{"compound": "Ba2Mg2Te3Se", "space_group": "Pm", "method": "PBEsol+D3(BJ)", "V/N [Å3/atom]": 29.8}
{"compound": "ordered ZnS0.25Se0.25Te0.5", "space_group": "No. 160", "method": "B3LYP+SOC", "calculated minimum direct band gap [eV]": 1.297}
{"compound": "AuPb", "space_group": "No. 11", "method": "PET-OMat-S (machine-learned potential)", "lowest zone-centre optic mode frequency (negative when imaginary) [cm⁻¹]": 29.61}
{"compound": "MgPd2Ga", "space_group": "No. 123", "method": "GGA-PBEsol", "ΔEf [eV per atom]": -0.69}
{"compound": "Ti2H", "space_group": "No. 12", "method": "PET-OMAD-S (machine-learned potential)", "ΔEf [eV per atom]": -0.28}
{"compound": "AlGaTe2", "space_group": "Cm", "method": "rVV10", "bulk elastic modulus [GPa]": 25}
{"compound": "MgGe2S2Se", "space_group": "Immm", "method": "GGA-PBEsol", "lowest zone-centre optic mode frequency (negative when imaginary) [cm⁻¹]": -91.69}
{"compound": "HfTa2Nb2", "space_group": "No. 2", "method": "HSE", "density of states within about 0.4 eV of the Fermi energy [states/eV per atom]": 1.028}
{"compound": "KGeAs", "space_group": "No. 160", "method": "SG4", "bulk elastic modulus [GPa]": 35}
{"compound": "Ti2Sn", "space_group": "No. 139", "system": "[001], [100] shear strain component = +3.6%", "method": "GGA-PBEsol", "lowest zone-centre optic mode frequency (negative when imaginary) [cm⁻¹]": 190.4}
{"compound": "Ag2In", "space_group": "No. 63", "method": "r²SCAN", "density of states within about 0.2 eV of the Fermi energy [states/eV per atom]": 0.263, "direction-averaged ωp [eV]": 7.939, "directionally averaged resistivity–mean free path product [10⁻¹⁶ Ω m²]": 10.32}
{"compound": "InGaS3", "space_group": "No. 36", "system": "biaxial ε∥ = +1.5%, (010) plane", "method": "HSE12+SOC", "calculated Eg [eV]": 2.87, "experiment": "unstrained InGaS3 (P61): band gap 2.73 eV (imaging spectroscopic ellipsometry)"}
{"compound": "Sb2O3", "space_group": "Fdd2", "method": "r²SCAN", "calculated minimum direct band gap [eV]": 3.646, "experiment": "Sb2O3 (orthorhombic, Pccn): optical gap 3.3 eV"}
{"compound": "BeCdZnS3", "space_group": "No. 8", "method": "r²SCAN", "V/N [Å3/atom]": 19.3}
{"compound": "MnRh2Al3", "space_group": "No. 123", "system": "biaxial ε∥ = -0.75%, (001) plane", "method": "DFT-LDA", "magnetization M [μB/atom]": 0.24}
{"compound": "BaCaBiBr", "space_group": "No. 166", "method": "PET-MAD-S 1.6 (machine-learned potential)", "ΔEf [eV per atom]": -1.73}
{"compound": "ordered Ga0.5Al0.5As0.75Sb0.25", "space_group": "No. 35", "method": "HSE", "calculated minimum direct band gap [eV]": 1.150}
{"compound": "LiVCoAl", "space_group": "No. 216", "method": "HSE", "calculated Eg [eV]": 0.94}
{"compound": "C40 chromium disilicide", "system": "uniaxial [11-20] strain of +1.5%", "method": "GGA-PBEsol", "remark": "without LO-TO splitting", "top zone-centre optical mode [cm⁻¹]": 483, "experiment": "CrSi2 (P6222): highest zone-centre phonon 456 cm⁻¹ (the highest Raman-active mode, at 295 K, by Raman spectroscopy, on a single crystal)"}
{"compound": "ordered Ge0.25Si0.75O2", "space_group": "No. 47", "method": "r²SCAN", "cell parameter a [Å]": 2.719, "cell length b [Å]": 5.989, "c lattice constant [Å]": 6.018, "mass density [g/cm³]": 4.827, "nearest-neighbor distance averaged over all atoms [Å]": 1.780}
{"compound": "ordered In0.25Ga0.75P0.5Sb0.5", "space_group": "No. 115", "system": "biaxial ε∥ = -1%, (001) plane", "method": "PET-MAD-S 1.6 (machine-learned potential)", "remark": "without LO-TO splitting", "top zone-centre optical mode [cm⁻¹]": 334}
{"compound": "RbAuSe2O8", "space_group": "No. 2", "method": "GGA-PBEsol", "V/N [Å3/atom]": 16.7, "experiment": "RbAuSe2O8 (C2/m): volume 15.55 Å³/atom (diffraction)"}
{"compound": "MoPdNi4", "space_group": "No. 216", "method": "MS-PBEl", "V/N [Å3/atom]": 11.7}
{"compound": "Zr2Se3Te", "space_group": "P-6m2", "method": "rMS-RPBEl", "calculated Eg [eV]": 0.00}
{"compound": "orthorhombic tungsten monophosphide", "system": "biaxial ε∥ = +2%, (010) plane", "method": "HSE", "calculated Eg [eV]": 0.00, "experiment": "unstrained WP (B31, Pnma): band gap 0 eV (a metal, no gap)"}
{"compound": "ScTaAl4", "space_group": "F-43m", "method": "PET-OMat-S (machine-learned potential)", "isotropic aggregate VP [km/s]": 6.494, "transverse sound velocity vt of the polycrystalline aggregate [km/s]": 3.984, "Debye temperature ΘD from the average sound velocity [K]": 511.2}
{"compound": "Cu2CdIn2Se3S2", "space_group": "No. 8", "method": "r²SCAN", "remark": "without LO-TO splitting", "top zone-centre optical mode [cm⁻¹]": 325}
{"compound": "Sc2RuNi", "space_group": "No. 123", "system": "under an applied pressure of 20 GPa", "method": "r2SCAN+rVV10", "V/N [Å3/atom]": 14.1}
{"compound": "SnReS4", "space_group": "R3m", "method": "rVV10", "calculated Eg [eV]": 0.00}
{"compound": "β-gallium sesquiselenide", "system": "biaxial ε∥ = +4.5%, (010) plane", "method": "PET-OMat-S (machine-learned potential)", "E_strain [meV/atom]": 21.83, "average in-plane stress (σxx + σyy)/2 (tensile > 0) [GPa]": 2.683}
{"compound": "gadolinium oxide fluoride", "space_group": "No. 129", "method": "HSE", "magnetization M [μB/atom]": 2.33}
{"compound": "CdGaAsTe", "space_group": "No. 160", "method": "r²SCAN", "lowest zone-centre optic mode frequency (negative when imaginary) [cm⁻¹]": 38.02}